DFT results

crystal, symmetry, system, functional, result, experiment
gamma''-NbNi3, I4/mmm, -1% uniaxial strain along [001], r²SCAN, lattice parameter a 3.619 angstrom; cell length c 7.341 angstrom; crystal density 9.293 g/cm^3; mean nearest-neighbour distance 2.559 angstrom; shortest Ni nearest-neighbour distance 2.559 angstrom; longest Ni–neighbour distance in the first coordination sphere 2.577 angstrom, "unstrained NbNi3 (I4/mmm): a = 3.62, c = 7.41 Å (diffraction)"
zircon-type LuVO4, I41/amd, +1% uniaxial strain along [110], r²SCAN, lattice parameter a 7.027 angstrom; cell length c 6.210 angstrom; crystal density 6.282 g/cm^3; mean nearest-neighbour distance 1.796 angstrom; shortest O nearest-neighbour distance 1.706 angstrom; longest O–neighbour distance in the first coordination sphere 1.706 angstrom, "unstrained LuVO4 (I41/amd): a = 7.024, c = 6.229 Å (single crystal, 296 K, single-crystal XRD); unstrained LuVO4 (zircon type, I41/amd): density = 6.23 g/cm³"
TaMn2S6, C2/m, -, r2SCAN+rVV10, lattice parameter a 13.03 angstrom; cell length b 3.351 angstrom; cell length c 8.072 angstrom; crystal density 4.802 g/cm^3; mean nearest-neighbour distance 2.347 angstrom; β (conventional cell) 108.5 degrees, -
ordered ZnTe0.5Se0.5, Cm, +2.4% biaxial strain in the (001) plane, PBEsol, lattice parameter a 15.36 angstrom; cell length b 4.236 angstrom; crystal density 4.619 g/cm^3; mean nearest-neighbour distance 2.484 angstrom; shortest Se nearest-neighbour distance 2.415 angstrom; lattice strain Δd/d0 of the (001) planes -2.874 %, -